Lattice constant a, by material and method

### ScCuSi (P-62m)
| source | value | notes |
|---|---|---|
| measured | 6.426 Å | Fe2P type, X-ray powder diffraction |
| r2SCAN | 6.383 Å | calculated |
| PBE | 6.425 Å | calculated |
| PBEsol | 6.319 Å | calculated |

### FeV2O4 (Fd-3m)
| source | value | notes |
|---|---|---|
| measured | 8.452 Å | 300 K, X-ray powder diffraction |
| PBE | 8.41 Å | calculated |
| r2SCAN | 8.377 Å | calculated |
| LDA | 8.132 Å | calculated |

### Na2ZnV2O7 (P-421m)
| source | value | notes |
|---|---|---|
| measured | 8.271 Å | X-ray and neutron powder diffraction |
| PBE+U | 8.408 Å | calculated |

### quaternary Heusler MnFeCoGa (F-43m)
| source | value | notes |
|---|---|---|
| measured | 5.81 Å | powder XRD |
| measured | 5.811 Å | 300 K, powder X-ray diffraction |
| r2SCAN | 5.775 Å | calculated |

### L12 YbAl3
| source | value | notes |
|---|---|---|
| measured | 4.204 Å | ordered Cu3Au type |
| r2SCAN | 4.197 Å | calculated |

### CuCrO2 (R-3m)
| source | value | notes |
|---|---|---|
| measured | 2.967 Å | mcconnellite, powder, microwave fired, XRD |
| PBEsol | 2.895 Å | calculated |
| LDA | 2.808 Å | calculated |
| HSE06 | 2.98 Å | calculated |

### half-Heusler ScNiSb (F-43m)
| source | value | notes |
|---|---|---|
| measured | 6.076 Å | half-Heusler, MgAgAs type, 300 K, powder X-ray diffraction |
| measured | 6.07 Å | X-ray diffraction |
| LDA | 5.981 Å | calculated |
| r2SCAN | 6.084 Å | calculated |
| PBE | 6.119 Å | calculated |

### Cu3Au-type ZrIr3
| source | value | notes |
|---|---|---|
| measured | 3.94 Å | diffraction |
| measured | 3.943 Å | diffraction |
| PBE | 3.977 Å | calculated |
| PBEsol | 3.933 Å | calculated |
| r2SCAN | 3.955 Å | calculated |